Computed values

PET-OMat-S (machine-learned potential) run on WMoTa4 [Cmmm] finished: shear modulus (Hill average) = 52.45 GPa, Young's modulus (Hill average) = 145.2 GPa, highest zone-centre vibration of the computed cell = 209.6 cm⁻¹, energy of mixing from Ta5W and Mo5W in the Cmmm structure = -29.84 meV/atom, Poisson's ratio (Hill average) = 0.384, longitudinal speed of sound in a polycrystal = 4.184 km/s
DFT (r2SCAN) run on GaP [P42/mnm] finished: shear modulus (Hill average) = 42.38 GPa, Young's modulus (Hill average) = 108.3 GPa, elastic constant C11 = 124.3 GPa, elastic constant C12 = 61.89 GPa, elastic constant C13 = 46.71 GPa; vs experiment: GaP (F-43m): shear modulus 55.3 GPa (isotropic average of measured elastic constants), Young's modulus 139 GPa (polycrystal, 298 K)
DFT (PBEsol) run on Cu4Na2K2TeSe3 [Cm] finished: shear modulus (Hill average) = 22.66 GPa, Young's modulus (Hill average) = 57.06 GPa, highest zone-centre vibration of the computed cell = 237.9 cm⁻¹, energy of mixing from KNaCu2Te2 and KNaCu2Se2 in the P-3m1 structure = 10.67 meV/atom, Poisson's ratio (Hill average) = 0.259, longitudinal speed of sound in a polycrystal = 3.913 km/s
MACE-MPA-0+D3(BJ) (machine-learned potential) run on Ba3Mg2CdO6 [C2] finished: shear modulus (Hill average) = 30.75 GPa, Young's modulus (Hill average) = 81.33 GPa, highest zone-centre vibration of the computed cell = 590.4 cm⁻¹, energy of mixing from BaMgO2 and BaCdO2 in the P3121 structure = -1.412 meV/atom, Poisson's ratio (Hill average) = 0.322, longitudinal speed of sound in a polycrystal = 4.776 km/s